First-principles data

Hf2NbN3 (I4/mmm), +2.4% uniaxial strain along [001] | MACE-MPA-0 (machine-learned potential) | strain energy 8.065 meV/atom | uniaxial stress (tension positive) 8.923 GPa
InGa₂AlAs₄ (Cm, monoclinic) | rSCAN (remark: doubtful: it includes the strain energy of another functional's geometry) | formation enthalpy -0.5 eV/atom
Sr2AlNbO6 (P4/mmm), -3% biaxial strain in the (100) plane | DFT-LDA | average electron effective mass 0.38 m_e
Ba3ZrTi2O9 (P4mm), +2% biaxial strain in the (001) plane | DFT (PBEsol) | mean atomic volume 14 Å³/atom
CoRuAl2 (P4/mmm), at 6 GPa | DFT (PBE) | N(E) within ~0.2 eV of EF 0.518 states/eV per atom | mean Fermi speed 4.166 10⁵ m/s
WS2 (P63/mmc) | GFN1-xTB (tight binding) | hole effective mass (harmonic mean over directions) 0.640 m_e; vs observed: WS2 (single layer, P63/mmc): hole mass 0.4 m_e (monolayer, film, 110 K, ARPES)
ordered MnSe₀.₅Te₀.₅ (P-6m2, hexagonal), +1.6% (0001) biaxial strain | DFT (PBE) | net magnetization 0.0 μ_B/atom
ordered Ga₀.₅Al₀.₅P (P3m1, trigonal) | r2SCAN meta-GGA | mean atomic volume 20 Å³/atom
PbCo₃Mn₄O₁₂ (R-3, rhombohedral) | r2SCAN meta-GGA | maximum atom-resolved spin moment 3.810 μ_B
cubic ZrOS, under biaxial strain of +2.25% in the (001) plane, other dimensions fixed | DFT (PBEsol) | mean NN distance 2.256 Å | shortest O–neighbor distance in the first coordination shell 2.097 Å | distance from oxygen to the furthest atom in its first coordination sphere 2.110 Å
K₂CdSe₂O₆ (R-3m, rhombohedral), +1% (0001) biaxial strain | DFT (PBE) | mean atomic volume 17 Å³/atom; vs observed: unstrained K2CdSe2O6 (R-3m): volume 16.14 Å³/atom (298 K, diffraction)
Ti₈C₅ (R-3m, rhombohedral), +0.5% (0001) biaxial strain | DFT (PBE) | N(E) within ~0.4 eV of EF 0.493 states/eV per atom
Li₂BC₂ (I4/mmm, tetragonal) | DFT (PBEsol) (remark: without LO-TO splitting) | ω_max(Γ) 1522 1/cm
IrNiSi₄ (P4/mmm, tetragonal) | DFT (PBEsol) | mean atomic volume 14 Å³/atom
TiYAl₂O₆ (P4/mmm, tetragonal) | MACE-MPA-0 (machine-learned potential) | stiffness matrix element C44 75.59 GPa | Hill-averaged Poisson ratio 0.281 | isotropic aggregate VP 8.517 km s⁻¹ | vt (polycrystal) 4.699 km s⁻¹ | θD from the mean sound velocity 725.2 K
Sr2SbH (P4/mmm) | SevenNet-l3i5 (machine-learned potential) | stiffness matrix element C44 13.41 GPa
Na₂NiF₆ (Fm-3m, cubic) | HSEsol | calculated smallest valence-to-conduction band gap at the same k-point 3.921 eV
cotunnite-type BaI₂, +0.75% uniaxial deformation along [100] | DFT (PBE) | distance from barium to the furthest atom in its first coordination sphere 3.643 Å | avg. transverse strain εT -0.267 %
Hf2Ti2CrC5 (R-3m) | DFT (PBEsol) | a-axis length 3.101 Å | length of lattice vector c 37.61 Å | theoretical density 8.984 g/cm3 | mean NN distance 2.162 Å | shortest C–neighbor distance in the first coordination shell 2.088 Å | distance from carbon to the furthest atom in its first coordination sphere 2.255 Å
MnFe3 (Pm-3m), +1% biaxial strain in the (001) plane | MEAM (force field) | lowest ω_opt(Γ) (< 0 if imaginary) 127.8 1/cm
SnI4 (P-43m) | GLLB-SC | calculated smallest valence-to-conduction band gap at the same k-point 2.111 eV; vs observed: SnI4 (Pa-3): optical gap 2.6 eV (film, UV-vis absorption)
BaSrZr2O6 (P4/mmm), +2.4% biaxial strain in the (001) plane | DFT (PBEsol) (remark: doubtful) | strain energy 17.27 meV/atom
ordered Mg₀.₅Zn₀.₅O (Pm, monoclinic), -2% (010) biaxial strain | DFT (PBE) | mean atomic volume 12 Å³/atom
LiAsBr₄ (C2/m, monoclinic) | PBE+D3(BJ) | mean atomic volume 26 Å³/atom